Simulation summary

r2SCAN+rVV10 predicts that V₃Te₂Se (space group Cmcm) has a net magnetic moment of 0.00 μB per atom.
r2SCAN+U predicts that Cu2VO5 (space group Pnnm) has a density of 4.08 g/cm³.
LDA, by a search for non-collinear orders gives CdMn₃N (space group Pm3̄m) a net moment with spins free to turn of 0.00 μB per formula unit.
r2SCAN+U predicts that Mg₃Co₉Si₁₆O₃₉CNF₉ (space group P1) has a formation energy of -2.70 eV per atom.
r2SCAN+rVV10 predicts that Ir₃BSb (space group P2₁/m) has a formation energy of -0.06 eV per atom.
r2SCAN predicts that Zn₂Mg₂SiN₄ (space group Pbca) has a formation energy of -0.76 eV per atom.
r2SCAN+rVV10 predicts that CoBTe₃ (space group R3̄) has a density of 7.21 g/cm³, an energy above competing phases of 91 meV/atom, a cohesive energy of 3.79 eV/atom and a states at Fermi level of 0.38 per eV per atom.
r2SCAN+U predicts that Ni3ZrO5 (space group P4/mmm) has a formation energy of -1.73 eV per atom.
r2SCAN predicts that CaCu3Ge4O12 (space group Im-3) has a volume of 9.4 Å³ per atom.
r2SCAN gives FeNbHf₂ (space group P3̄m1) (without spin polarization) a volume of 17.7 Å³ per atom.
r2SCAN+U predicts that CuSm₂O₄ (space group Cmce) has a formation energy of -2.97 eV per atom.
r2SCAN+U gives RuNi₂Li₃O₆ (space group C2) a formation energy of -1.66 eV per atom.
r2SCAN+U, by a search for non-collinear orders predicts that Mn₃Na₂SiO₆ (space group P31m) has a net moment with spins free to turn of 0.00 μB per formula unit.
r2SCAN predicts that Al₃TmC₃ (space group P6₃/mmc) has a density of 5.55 g/cm³ and an energy above competing phases of -119 meV/atom.
r2SCAN predicts that the (213̄1) face of Pd₄NiSr (space group P6̄m2) has a surface energy of 1.38 J/m².
r2SCAN predicts that K3MgHf2Ti2Te10 (space group P-1) has a bulk modulus of 25 GPa.
r2SCAN+rVV10 gives the (001) face of LuOCl (space group P4/nmm) a surface energy of 0.29 J/m².
derived from DFT (r2SCAN) predicts that NaNO3 (space group P4332) has a band gap of the r2SCAN run from which G0W0 starts of 4.40 eV.
r2SCAN predicts that LuMoGe (space group Cmcm) has a volume of 18.4 Å³ per atom.
HSE06 gives MoB₂O₆ (space group Pmn2₁) a calculated least direct gap of 4.51 eV.
r2SCAN gives AlMn₅WTa₂ (space group Imma) a shear modulus of 117 GPa and a Young's modulus of 277 GPa.
r2SCAN+rVV10 gives SnHg₂Cu₂Se₅ (space group C2) a density of 6.87 g/cm³, an energy above competing phases of 17 meV/atom, a cohesive energy of 2.97 eV/atom and a states at Fermi level of 0.01 per eV per atom.
r2SCAN+U gives BaNi2TiO6 (space group P-1) a volume of 11.4 Å³ per atom.
Experiment gives MnTe (P63/mmc) a cohesive energy of 585 kJ/mol (heats of formation). Experiment gives MnTe (hexagonal, P63/mmc) a density of 6 g/cm³ (298 K). r2SCAN gives zinc-blende MnTe a density of 4.83 g/cm³, an energy above competing phases of 21 meV/atom and a cohesive energy of 3.34 eV/atom.
PBEsol+DMFT at 600 K, paramagnetic gives black dioptase (CuSiO3) (space group R-3) (double counting: following, bands: pbesol, kelvin: 600) a paramagnet's largest lasting local moment along one axis by DMFT of 0.86 μB and a largest instantaneous local moment along one axis by DMFT of 0.94 μB.
r2SCAN predicts that Zr2CrAg (space group P4/nmm) has a density of 7.43 g/cm³, an energy above competing phases of 79 meV/atom, a cohesive energy of 4.43 eV/atom and a states at Fermi level of 0.69 per eV per atom.
As measured, TiMn2O4 (Fd-3m) has a volume of 11.67 Å³/atom (diffraction). r2SCAN+U gives TiMn₂O₄ spinel (space group Fd3̄m) a volume of 11.6 Å³ per atom.
r2SCAN predicts that NbAgO₄ (space group P1̄) has a formation energy of -1.73 eV per atom.
r2SCAN predicts that GaNi₂MnSc₂ (space group P3̄m1) has a density of 6.11 g/cm³, an energy above competing phases of 43 meV/atom, a cohesive energy of 4.38 eV/atom and a states at Fermi level of 0.68 per eV per atom.
r2SCAN gives Ir₂Ni₃BaO₁₂ (space group P3̄) a density of 6.95 g/cm³, an energy above competing phases of 55 meV/atom and a cohesive energy of 4.71 eV/atom.
r2SCAN+rVV10 predicts that ReHgCl₆ (space group R3) has a shear modulus of 7 GPa and a Young's modulus of 19 GPa.
r2SCAN predicts that WBa₂PN₅ (space group P1̄) has a formation energy of -1.06 eV per atom.